How well do first-principles methods describe PbI2 (P63mc)?

Volume
- calculated, DFT-PBE: 49.49 Å³/atom
- experiment: 41.84 Å³/atom (diffraction)